First-principles data

MACE-MPA-0 (machine-learned potential) gives Zn₅FeY [No. 123] (remark: not the ground state) a bulk modulus of 67 GPa.

LDA predicts that Ni₂CrMg₅O₈ [No. 123] (remark: doubtful: the run may have ended in a false, metastable or unconverged electronic or spin state) has a density of states within about 0.4 eV of the Fermi level of 0.752 states/eV per atom and a largest spin moment on one atom of 0.000 μB.

PBEsol predicts that Hf2N2Se [Immm] (remark: without LO-TO splitting) has a top optical phonon of 676 cm-1.

PBEsol gives Pd₆FeSb [No. 123] ((001) in-plane biaxial strain of -1.5%) a density of states within about 0.2 eV of the Fermi level of 0.659 states/eV per atom, a spin polarisation near the Fermi level of -43.58 %, a largest spin moment on one atom of 3.431 μB, an energy relative to the unstrained cell of 4.844 meV/atom and a mean in-plane stress, positive in tension of -3.371 GPa.

r2SCAN gives Mg3Au2Hg2Sb4 [P-3m1] a density of 8.182 g/cm³, a mean distance to the nearest neighbour of 2.825 Å, a lattice constant a of 4.498 Å, a lattice constant c of 15.70 Å and a mean distance from the Mg site to its first shell of neighbours of 3.412 Å.

SOGGA predicts that Nb₄Ta₂As₃P₃ [No. 8] has a density of states within about 0.4 eV of the Fermi level of 0.252 states/eV per atom.

HISS predicts that SnAgRhHf [No. 216] has a theoretical band gap of 0.00 eV.

r2SCAN predicts that PdSi [No. 12] has a density of states within about 0.2 eV of the Fermi level of 0.257 states/eV per atom, a shear modulus (Hill average) of 49.62 GPa, a Young's modulus (Hill average) of 134.8 GPa, a Poisson's ratio (Hill average) of 0.358, a longitudinal speed of sound in a polycrystal of 5.526 km/s and a transverse speed of sound in a polycrystal of 2.599 km/s.

OFR2 gives Ni₆FeHf [No. 123] a density of states within about 0.2 eV of the Fermi level of 0.570 states/eV per atom, a spin polarisation near the Fermi level of -45.74 % and a largest spin moment on one atom of 3.089 μB.

r2SCAN gives ZrB₁₂ [No. 225] ((111) in-plane biaxial strain of +1.2%) (remark: without LO-TO splitting) a top optical phonon of 1072 cm-1. In the lab, unstrained ZrB12 (Fm-3m) shows a highest zone-centre phonon of 1090 cm⁻¹ (single crystal, polarised Raman scattering).

r2SCAN predicts that Co₃Mn₂Si [No. 194] has a lattice constant a of 4.706 Å, a lattice constant c of 7.611 Å, a density of 7.160 g/cm³ and a mean distance to the nearest neighbour of 2.449 Å.

PBEsol gives FeSr₂AsO₆ [No. 87] (ferromagnetic) a shear modulus (Hill average) of 76.66 GPa, a Young's modulus (Hill average) of 199.7 GPa, an elastic constant C11 of 302.9 GPa, an elastic constant C12 of 78.03 GPa, an elastic constant C13 of 126.5 GPa and an elastic constant C33 of 246.3 GPa.

r2SCAN gives ordered HgS₀.₂₅Te₀.₇₅ [No. 215] ((001) in-plane biaxial strain of -0.75%) a volume of 33.0 Å³/atom.

r2SCAN predicts that Cu₂YO₄ [No. 88] (+3% (001) biaxial strain, out-of-plane dimension fixed) has a mean distance to the nearest neighbour of 1.979 Å, a shortest distance from Cu to its first shell of neighbours of 1.905 Å and a longest distance from Cu to its first shell of neighbours of 1.917 Å.

PET-OMat-S (machine-learned potential) predicts that NiGdO₂ [No. 123] (at 8 GPa) has a volume of 11.6 Å³/atom.

rVV10 gives C3H20N4S10 [Fmm2] a theoretical smallest direct gap of 1.437 eV.

HSE06 predicts that Sn2Si5C [I-4] has a theoretical band gap of 0.89 eV.

HSE06 gives AlZn₃ScO₆ [No. 160] ((11-20) in-plane biaxial strain of -2.25%) a theoretical smallest direct gap of 3.908 eV, an energy relative to the unstrained cell of 10.05 meV/atom and a mean in-plane stress, positive in tension of -6.082 GPa.

LDA predicts that Te₂Se [No. 186] (+3% [0001] uniaxial strain, lateral dimensions fixed) (remark: doubtful) has a hole mass (harmonic mean over directions) of 0.362 m_e.

MACE-MPA-0 (machine-learned potential) gives Hf₂GaRbO₆ [No. 123] a lowest optical phonon at the zone centre (negative if imaginary) of 34.83 cm⁻¹.

rVV10 predicts that TaPt3Se8 [C2/m] has an energy of formation of -0.39 eV/atom.

MACE-MPA-0 (machine-learned potential) predicts that CaLaZn [I4mm] (-0.8% uniaxial strain along [100]) has an energy relative to the unstrained cell of 0.275 meV/atom and a uniaxial stress, positive in tension of -0.353 GPa.

HSE06 gives Sr2Se3 [P-1] a theoretical band gap of 1.94 eV.

HSE06 gives Cu4AlGa2BS8 [C2] (-0.5% biaxial strain in the (001) plane) a theoretical band gap of 2.83 eV.